First-principles data

When Ag₂SnSeS₂ (space group Cmc2₁) is calculated with HSE06, the V/N is 25.9 Å3/atom. We ran r²SCAN with independent particles and HSE06's gap on phenacite-type Zn₂GeO₄ and found that its Abbe number V_d is 33.3, its polarization anisotropy of the absorption onset is 0.02 eV, its high-frequency dielectric constant ε_∞ in the independent-particle approximation is 3.03, its photovoltaic efficiency limit for an absorber thickness of 500 nm is 0.0 % and its optical absorption coefficient α at 589 nm is 0.00 per μm. When the (100) surface plane of wakefieldite (YVO₄) is calculated with r2SCAN, the IP is 7.58 eV. When Ba3Nb16O23 (space group Cmmm) is calculated with r2SCAN, the magnetization M is 0.00 Bohr magnetons per atom. We ran r2SCAN on the gadolinium silver antimonide GdAgSb₂ (space group P4/nmm) (remark: the magnetic order is undecided) and found that its maximum local moment m_max is 7.09 μB, its magnetization is 0.00 T, its magnitude of the spin polarisation of the Fermi-level density of states is 0.00 % and its energetic preference for ferromagnetism over the lowest-lying alternative ordering is -6 meV per magnetic atom. We ran Meep, on r²SCAN on Ti₈GeSi₇ (space group P1̄) and found that its 365 nm extinction ratio as a wire-grid polarizer is 26.5 dB and its WGP transmittance at 365 nm is 65 %. We ran r2SCAN on intermetallic CaScBi (space group P4/nmm) and found that its mass density is 5.65 g/cm³, its energy relative to the most stable decomposition products is 39 meV/atom, its cohesive energy is 3.58 eV per atom and its DOS(E_F) is 0.70 per eV per atom. When ilmenite-type LiNbO3 (space group R-3) is calculated with r²SCANh, the V/N is 11.1 Å3/atom. In the lab, LiNbO3 (R-3) shows a volume of 11.26 Å³/atom (diffraction). We ran r2SCAN on ZnIn2GeN4 (space group Pc) (temperature: 300) and found that its c-axis lattice thermal conductivity at 300 K from the Boltzmann transport equation with r2SCAN is 40.01 W/(m·K). When the (310) surface plane of zirconium vanadium antimonide Zr₅VSb₂ (space group I4/mcm) is calculated with r2SCAN, the surface energy is 1.43 J m-2. When CsSbS2 (space group P21/c) is calculated with r2SCAN, the shear modulus is 8 GPa and the E-modulus is 21 GPa. When Li3Ag (space group Fm-3m) is calculated with r²SCAN+rVV10, the E_form is -0.09 eV per atom.